Calculated properties

Na2LaBiSe4 (space group P2/m, monoclinic)
functional: optB88-vdW
E_form: -1.38 eV/atom

BaTiNb2O8 (space group P-3m1, trigonal), +3% [11-20] uniaxial strain
functional: HSE06
calculated lowest direct bandgap: 4.495 eV

ZrMn2O6 (space group P-31m, trigonal), at 10 gigapascals
functional: SCAN+rVV10
remark: not the ground state
largest single-site spin moment (m_max): 2.677 μB

KTlS3 (space group Cmc21, orthorhombic), +2.25% [001]/[010] shear strain
functional: PBEsol
strain energy per atom: 0.357 meV per atom
τ_shear: 0.200 GPa

orthorhombic silicon disulfide, uniaxially strained by +3% along [100], zero transverse strain
functional: r²SCAN+D3(BJ)
remark: without LO-TO splitting
highest phonon wavenumber at q = 0 (without LO–TO splitting): 626 1/cm
measured: unstrained SiS2 (bulk chain structure of edge-sharing tetrahedra, Ibam): highest zone-centre phonon 630 cm⁻¹ (Raman)

SrAgPdGe2 (space group I-4m2, tetragonal)
functional: PBEsol
basal-plane ρλ: 14.59 10⁻¹⁶ Ω m²
out-of-plane (c-axis) ρλ product: 10.04 10⁻¹⁶ Ω m²
VRH Poisson's ratio: 0.316
polycrystalline P-wave velocity: 4.191 km/s
transverse acoustic velocity v_T in polycrystalline form: 2.175 km/s
Debye temperature Θ_D from the average sound velocity: 266.9 K

WTiSiGe (space group Pmm2, orthorhombic)
functional: PET-OMAD-S (machine-learned potential)
E_form: -0.27 eV/atom

InGaBP3 (space group P3m1), +0.5% biaxial strain in the (0001) plane
functional: MACE-MPA-0 (machine-learned potential)
strain energy per atom: 0.363 meV per atom
average in-plane stress (σ_xx + σ_yy)/2 (tensile > 0): 0.609 GPa

CuFe2IO6 (space group R3, rhombohedral)
functional: HISS
frequency of the lowest Γ-point optical mode (negative values denote imaginary frequencies): 50.89 1/cm

Ca2PdAuP2 (space group P-6m2, hexagonal)
functional: r²SCAN
mass per unit volume: 6.053 g/cm3
mean nearest-neighbor separation: 2.634 angstrom
cell parameter a: 4.152 angstrom
c: 8.186 angstrom
mean bond length between the Au site and its 3 nearest neighbours: 2.397 angstrom

Zn2SnSe4 (space group I-4, tetragonal)
functional: r²SCAN
conduction-band effective mass: 0.15 m0

MgCdZnTe3 (space group Cm, monoclinic)
functional: HSE06
calculated band gap: 1.93 eV